Calculated properties

NbRuCo₂ intermetallic (P4/mmm) (lattice parameters set to VRuCo₂ values) was studied in BEEF-vdW, where its lowest optical phonon at the zone centre (negative if imaginary) equals 178.0 cm⁻¹.

Pb3Sn2Se5 (R-3m) was studied in r2SCAN, where its lowest optical phonon at the zone centre (negative if imaginary) equals -35.72 cm⁻¹.

Within r2SCAN, Cu₂AlBSe₄ (I4̄) is found to have a volume of 19 Å³ per atom.

Within r2SCAN, Sr₂Sn₄Sb₃As (Cm) is found to have a volume of 32 Å³ per atom.

Within r2SCAN, zinc-blende CdSe ([110] axis strained uniaxially by +3%) is found to have a volume of 29 Å³ per atom. Experimentally, unstrained CdSe (P63mc) has a volume of 28.05 Å³/atom (diffraction).

Within r2SCAN, indium gallium antimonide (InGa₂Sb₃) (I4̄m2) is found to have a volume of 31 Å³ per atom.

Within HSE06, ordered In₀.₇₅Al₀.₂₅As (P3m1) (under biaxial strain of -0.75% in the (0001) plane) is found to have a lowest optical phonon at the zone centre (negative if imaginary) of 39.00 cm⁻¹.

SnBrI₃ (P2₁) (under 2 GPa) was studied in HSE06+D3(BJ) (remark: doubtful), where its lowest optical phonon at the zone centre (negative if imaginary) equals 17.13 cm⁻¹.

V₄Nb intermetallic (R3̄m) (under 12 GPa) was studied in PET-OMAD-S (machine-learned potential), where its lowest optical phonon at the zone centre (negative if imaginary) equals 164.6 cm⁻¹.

KNbO3 (Amm2) (+2.25% shear strain between [001] and [100]) was studied in r2SCAN+D3(BJ)-ATM, where its static dielectric constant equals 52. Measurements on unstrained KNbO3 (perovskite, Amm2) find a static permittivity of 700 (298 K).

ordered HfTe₀.₂₅Se₀.₇₅ (I4mm) was studied in r2SCAN (remark: doubtful: it includes the strain energy of another functional's geometry), where its energy of mixing from HfTe and HfSe in the P4/nmm structure equals 4.252 meV/atom.

ZrTiFeAl₃ intermetallic (R3m) was studied in PET-OMat-S (machine-learned potential), where its volume equals 16 Å³ per atom.

SnZr2S3Se3 (P3m1) was studied in MACE-MPA-0+D3(BJ) (machine-learned potential), where its lowest optical phonon at the zone centre (negative if imaginary) equals 19.44 cm⁻¹.

Within r2SCAN, V₂Al₃ intermetallic (C2/m) is found to have a volume of 14 Å³ per atom.

BPO₄ (F4̄3m) was studied in r2SCAN, where its computed band gap equals 6.5 eV.

Sn3SeS5 (R3) was studied in rVV10, where its volume equals 24 Å³ per atom.